Formula  Space group  Functional  Remark  Result  expt.
intermetallic PdPb2  I4/mcm  BLYP  -  average volume per atom 26 Å³/atom  volume 22.95 Å³/atom (diffraction)
CdI2-type FeI2  -  HSEsol  in its own antiferromagnetic order  net magnetic moment μ 0.0 μB/atom  -
AlCaF6Li (LiCAF)  -  AM05  -  average volume per atom 12 Å³/atom  volume 11.63 Å³/atom (diffraction)
Ag8SiS6  Pna21  r2SCAN+rVV10  it relaxed far from the starting structure  crystal cohesive energy 3.53 eV per atom  -
FeGa3  P42/mnm  optB88-vdW  -  a 6.262 Å; c-axis length 6.587 Å  a = 6.253, c = 6.546 Å (1.5 K, neutron powder diffraction)
GaNTi2 MAX phase  -  PBE0  -  bulk modulus B 182 GPa  bulk modulus 189 GPa (anvil cell compression)
perovskite InLaO3  -  LAK  -  ΔE_f -2.9 eV per atom  -
L21 GaMnNi2  -  DFT (PBE)  -  local spin moment on Ni 0.38 μ_B; local spin moment on Mn 3.32 μ_B  ordered moment 0.24 μB (L2_1, for Ni, extrapolated to 0 K by fit, polarised neutron scattering), ordered moment 3.86 μB (L2_1, for Mn)
intermetallic NbNi3  Pmmn  vdW-DF2  -  ΔE_f -0.3 eV per atom  formation enthalpy -130 kJ/mol, or -0.33 eV per atom (give or take 0.049, by calorimetry)
fcc Pd  -  revTPSS  -  average volume per atom 15 Å³/atom  volume 14.71 Å³/atom (diffraction)
diopside (CaMgO6Si2)  C2/c  HSE06 hybrid DFT  -  ΔE_f -3.0 eV per atom  formation enthalpy -3210.8 kJ/mol (diopside, 298.15 K)
helvite (Be3Mn4O12SSi3)  -  vdW-DF3-opt2  -  a 8.252 Å  a = 8.291 Å (helvine)